{"formula": "AlCdLiMg2S5", "sg": "C2, #5", "case": "silver substituting for cadmium", "xc": "the study of a defect (r²SCAN+rVV10, along one configuration coordinate)", "acceptor emission bandwidth at RT [eV]": 0.37, "defect electron-phonon coupling strength (Huang-Rhys S)": 9.4}
{"formula": "LaAcN2", "sg": "Pmn21", "xc": "r²SCAN+rVV10", "mass density [g/cm^3]": 8.21, "signed distance to the hull of all other phases (positive above) [meV atom⁻¹]": 1, "E_coh per atom [eV atom⁻¹]": 5.89}
{"formula": "BiLaSrTe", "sg": "F-43m, #216", "xc": "r²SCAN+rVV10", "mass density [g/cm^3]": 6.32, "signed distance to the hull of all other phases (positive above) [meV atom⁻¹]": 67, "E_coh per atom [eV atom⁻¹]": 4.41}
{"formula": "ZnAl2S4", "sg": "Fd-3m", "xc": "HSE06", "theoretical band gap Eg [eV]": 3.47, "lab value": "band gap 3.42 eV (spinel)"}
{"formula": "Ge4H3Mg2Sc2SrTb3", "sg": "P4/nmm, #129", "xc": "r²SCAN", "shear modulus G [GPa]": 51, "Young's modulus of elasticity [GPa]": 122}
{"formula": "Nb2O5", "sg": "Pmmn, #59", "xc": "rev-vdW-DF2", "total magnetic moment per atom [μ_B/atom]": 0.00}
{"formula": "Co4Mn9O26", "sg": "P3c1, #158", "xc": "r²SCAN+U+rVV10", "mass density [g/cm^3]": 4.55, "signed distance to the hull of all other phases (positive above) [meV atom⁻¹]": 126}
{"formula": "AgAl3Au2Ti3", "sg": "Cmcm, #63", "xc": "r²SCAN", "remark": "the magnetic order is undecided", "total magnetic moment per atom [μ_B/atom]": 0.00}
{"formula": "Ba4La2Fe3GaO12F2", "sg": "Pmma", "xc": "r²SCAN+U", "incompressibility [GPa]": 121}
{"formula": "BiO4Sc", "sg": "P2/c, #13", "xc": "r²SCAN+rVV10", "incompressibility [GPa]": 153}
{"formula": "B8C4Ti5V3", "sg": "R-3m, #166", "xc": "r²SCAN", "mass density [g/cm^3]": 4.97, "signed distance to the hull of all other phases (positive above) [meV atom⁻¹]": 36, "E_coh per atom [eV atom⁻¹]": 6.77, "Fermi-level density of states [per eV per atom]": 0.30}
{"formula": "L10 GaMn", "sg": "P4/mmm, #123", "xc": "OFR2", "mass density [g/cm^3]": 7.97, "Fermi-level density of states [per eV per atom]": 0.42}
{"formula": "Y2MgPo4", "sg": "Pnma", "xc": "r²SCAN+rVV10", "formation energy per atom [eV atom⁻¹]": -1.13}
{"formula": "Ca2Cu6FeO24Pt7", "sg": "P-1, #2", "xc": "r²SCAN+U", "volume per atom [Å³/atom]": 10.4}
{"formula": "HfN5Y4", "sg": "R-3m, #166", "xc": "r²SCAN", "shear modulus G [GPa]": 140, "Young's modulus of elasticity [GPa]": 338}
{"formula": "CHfNTa", "sg": "P63mc, #186", "xc": "r²SCAN", "formation energy per atom [eV atom⁻¹]": -1.30}
{"formula": "Pr2AlO3N", "sg": "I4mm", "xc": "r²SCAN", "shear modulus G [GPa]": 113, "Young's modulus of elasticity [GPa]": 283}
{"formula": "Cu3K2Li3O12P3Rb", "sg": "P1, #1", "xc": "HSE06", "theoretical band gap Eg [eV]": 4.44}
{"formula": "Mg2S3Sb2Sr4", "sg": "P-3m1, #164", "xc": "r²SCAN+rVV10", "total magnetic moment per atom [μ_B/atom]": 0.00}
{"formula": "PbMgTeO6", "sg": "P321", "xc": "r²SCAN", "mass density [g/cm^3]": 6.89, "signed distance to the hull of all other phases (positive above) [meV atom⁻¹]": 25, "E_coh per atom [eV atom⁻¹]": 4.17}
{"formula": "Zn3WN4", "sg": "Pmn21", "case": "(010) surface", "xc": "r²SCAN", "remark": "on (010), nearest to N and Zn", "dissociative adsorption barrier of gas-phase H2 (r2SCAN) [eV]": 0.3, "DFT-r2SCAN reaction barrier for H2 dissociation from the adsorbed molecular precursor [eV]": 0.41, "transition-state energy ETS for dissociative adsorption of H2 (r²SCAN) [eV]": 0.30}
{"formula": "GaLiS8Se2Zn8", "sg": "P21, #4", "case": "(001) face", "xc": "r²SCAN+rVV10", "ionization potential (semilocal DFT) [eV]": 6.10, "semi-local DFT electron affinity (EA) [eV]": 3.81}
{"formula": "CsCu4Sb3", "sg": "P4/mmm, #123", "xc": "r²SCAN+rVV10", "volume per atom [Å³/atom]": 22.5}
{"formula": "Sr3Bi8CdO24", "sg": "P-31m", "xc": "HSE06", "theoretical band gap Eg [eV]": 2.26}
{"formula": "Mn5Ge4O18", "sg": "P-421m", "xc": "r²SCAN", "shear modulus G [GPa]": 136, "Young's modulus of elasticity [GPa]": 347}
{"formula": "GaO4V", "sg": "P3121, #152", "xc": "r²SCAN", "incompressibility [GPa]": 16}
{"formula": "BaBeTe2", "sg": "I-42d, #122", "xc": "G0W0 with spin-orbit coupling", "theoretical band gap Eg [eV]": 2.16}
{"formula": "NdAsO4", "sg": "P21/c", "xc": "the Hubbard-I limit (on PBEsol, with multiplets scaled to measurement)", "Hubbard-I f-ion valence": 3, "valence-band-to-f charge-transfer energy in the Hubbard-I approximation [eV]": 5.6}
{"formula": "H2LiNTh", "sg": "P4/mmm, #123", "xc": "r²SCAN", "total magnetic moment per atom [μ_B/atom]": 0.00}
{"formula": "CaIn8Sc7Te16", "sg": "C2/m, #12", "xc": "r²SCAN+rVV10", "total magnetic moment per atom [μ_B/atom]": 0.00}
{"formula": "Sr2Si3O8", "sg": "P21/c", "xc": "r²SCAN", "mass density [g/cm^3]": 3.49, "signed distance to the hull of all other phases (positive above) [meV atom⁻¹]": 20, "E_coh per atom [eV atom⁻¹]": 6.29}
{"formula": "sulvanite-type Cu3TaTe4", "xc": "r²SCAN+rVV10", "average surface energy of the equilibrium crystal shape [J/m^2]": 0.59, "flatness of the equilibrium crystal habit": 1, "crystal elongation from the Wulff construction": 1, "formation energy of a 5 nm nanoparticle [eV atom⁻¹]": -0.165}